DFT results

Compound; Symmetry; System; Method; Remark; E_vac − E_F [eV]; observed
CrB-type SiSr(001); -; 10.1 Å thick film; GGA-PBE; -; 2.90; -
Hf3CN2; P6322; (10-10) surface, 14.2 Å film; GGA-PBEsol; -; 3.83; -
monoclinic CoFe(001); No. 13; 3.4 Å thick film; GGA-PBEsol; -; 4.48; -
In; Fm-3m; (001) surface, 9.5 Å film; LDA; -; 4.15; In (I4/mmm): work function = 4.12 eV
orthorhombic HfN2Ti(010); No. 59; 8.8 Å thick film; GGA-PBE; -; 2.22; -
cubic Pd(110); No. 225; 4.2 Å thick film; GGA-PBE; -; 4.63; work function = 5.07 eV ((110) face, from a review of measurements)
BiMoN3; -; C-on-N substitution (C_N) (1-fold site) in a sheet, C doping level: 16.7%; GGA-PBEsol; doubtful; 7.60; -
marcasite-type RuAs2; Pnnm; (100) surface, 8.2 Å film; GGA-PBE; -; 4.78; -
FeSi-type GeRu(001); -; 9.7 Å thick film; HSE; -; 4.74; -
rhombohedral FePt(11-20); No. 166; 5.4 Å thick film; GGA-PBE; -; 4.52; -
monoclinic MoSeTe; No. 6; isolated sheet, 2L; LDA; doubtful; 4.92; -
VS2; -; sheet; GGA-PBEsol; -; 5.50; -
PdBr2; R-3m; sheet, 2 layers; LDA; -; 5.68; -
HfTa2C3; Immm; (010) surface, 4.5 Å film; GGA-PBEsol; -; 3.25; -
hexagonal CoPd(11-20); No. 187; 5.3 Å thick film; GGA-PBEsol; -; 4.66; -
trigonal AlN2W(11-20); No. 156; 7.4 Å thick film; GGA-PBEsol; -; 3.68; -